Calculated properties

formula, symmetry, expt., functional, result
orthorhombic GeSi₃O₈, Cmmm, -, DFT (r2SCAN), Θ_D (elastic) 1063 K
TaW3CN3, P3m1, -, DFT (LDA), theoretical energy gap 0.0 eV
ilmenite LiNbO₃, -, volume 11.26 Å³/atom (diffraction), DFT (r2SCAN), cell volume per atom 11 Å³ per atom
tetragonal HfTi₃Zn₄, I4/mmm, -, hybrid DFT (HSE06), cell volume per atom 16 Å³ per atom